Ti6HfAl (space group P-6m2), 1 + 1 superlattice | AM05 (remark: doubtful: it includes the strain energy of another functional's geometry) | E_form -0.07 eV atom⁻¹
AmOCl (space group P4/nmm) | r²SCAN | cell volume per atom 18.1 A^3/atom; vs measured: volume 18.08 Å³/atom (diffraction)